Calculated properties

According to PBE0@PBE, Na5InSe2S2 (P21) (-0.5% axial strain in the [001] direction) has a calculated minimum direct energy gap of 3.375 eV.

According to DFT (PBEsol), Cu2NiSn (Fm-3m) has an electronic density of states near the Fermi level (within about 0.2 eV) of 0.450 states/eV per atom and an avg. Fermi velocity vF of 7.187 10⁵ m/s.

At the MACE-MPA-0+D3(BJ) (machine-learned potential) level, an isolated sheet of boron antimonide (remark: without LO-TO splitting) shows a highest Γ-point phonon frequency of 687 cm⁻¹.

At the rev-vdW-DF2 level, PbGeBiAs (R3m) ((10-10) plane strained biaxially by -1.5%) shows a cell volume per atom of 28.4 A^3/atom.

At the PBE+D3(BJ) level, ordered Sn0.5Ge0.5AlO3 (R3) shows a hole effective mass (harmonic mean over directions) of 1.611 m_0.

According to DFT (PBE), LaMn12B6 (R-3m) has a heat of formation of -0.24 eV/atom.

At the PET-OMAD-S (machine-learned potential) level, CdZnO2 (P3m1) (+2.4% biaxial strain in the (0001) plane) shows a cell volume per atom of 14.2 A^3/atom.

At the DFT (PBEsol) level, La4LiGaO8 (C2/m) shows a Li-site bond length averaged over the 4 nearest neighbours of 1.930 Å.

At the DFT (PBEsol) level, hexagonal tantalum diboride shows an elastic-constant Debye temperature TD of 652.1 K. Experimentally, TaB2 (P6/mmm) has a Debye temperature of 452 K (calorimetric, low temperature, acoustic modes only convention, low-temperature heat capacity).

According to DFT (PBEsol), cubic perovskite cesium cadmium fluoride (+1.2% axial strain in the [001] direction) has a calculated minimum direct energy gap of 4.241 eV.

At the SevenNet-l3i5 (machine-learned potential) level, CaBi2Pb (P4/mmm) (+0.5% axial strain in the [100] direction) shows a cell volume per atom of 31.3 A^3/atom.

According to rigid-ion Morse (force field), ordered Ba0.5Sr0.5TiO3 (P4mm) (+1.2% axial strain in the [100] direction) (remark: without LO-TO splitting) has a highest Γ-point phonon frequency of 695 cm⁻¹.

According to DFT (PBEsol), Sr2ZrSnO6 (P4/m) (-0.5% biaxial strain in the (110) plane) has an effective mass of electrons of 0.45 m_0.

According to DFT-LDA, Nb2Zr2N3 (I4/mmm) (+1.2% axial strain in the [110] direction) has an electronic density of states near the Fermi level (within about 0.2 eV) of 0.478 states/eV per atom.

According to PBE0+D4, ordered Cd0.5Zn0.5Se0.5S0.5 (Pmm2) ((001) plane strained biaxially by -2%) has a calculated minimum direct energy gap of 2.524 eV. Measurements on Cd0.5Zn0.5Se0.5S0.5 (wurtzite, P63mc) find a band gap of 2.45 eV (film, 300 K, optical transmission).

According to DFT (PBEsol), ordered CdSe0.5Te0.5 (Cm) ((001) plane strained biaxially by -1%) (remark: doubtful: the gap is so narrow that the bands may be inverted) has a hole effective mass (harmonic mean over directions) of 0.121 m_0.

According to DFT (PBEsol), perovskite barium zirconium sulfide ((010) plane strained biaxially by -1.5%) has an effective mass of electrons of 0.25 m_0.

According to GW (G₀W₀@PBE), ordered AlSe0.5S0.5 (P-3m1) (using the Ga2SeS cell parameters) has a calculated band gap Eg of 1.93 eV.

According to SevenNet-0 (machine-learned potential), HfW3Mo2N6 (C2/m) has a heat of formation of -0.56 eV/atom.

At the PET-OMat-S (machine-learned potential) level, PtNiGe2 (Pmc21) (-1% axial strain in the [001] direction) shows a cell volume per atom of 15.2 A^3/atom.

According to DFT (PBEsol), ScYSi2O7 (C2) (using the ScInSi2O7 cell parameters) has a calculated band gap Eg of 4.78 eV.

According to DFT-LDA, ordered W0.5Mo0.5O3 (P4/mmm) (remark: doubtful) has an electronic density of states near the Fermi level (within about 0.2 eV) of 0.119 states/eV per atom.

At the DFT (r2SCAN) level, LaSb2As3 (P-6m2) (+1.5% biaxial strain in the (10-10) plane) shows a c lattice constant of 10.86 Å, a mass per unit volume of 6.252 g/cc, a mean nearest-neighbour distance of 2.950 Å, a minimum first-shell distance around As of 2.909 Å, a first-shell As bond distance (max.) of 3.095 Å and an out-of-plane strain normal to (10-10) of -1.396 %.

At the PET-MAD-S 1.6 (machine-learned potential) level, ferroelectric sodium nitrite shows a cell volume per atom of 13.0 A^3/atom. Experimentally, NaNO2 (Imm2) has a volume of 13.92 Å³/atom (diffraction).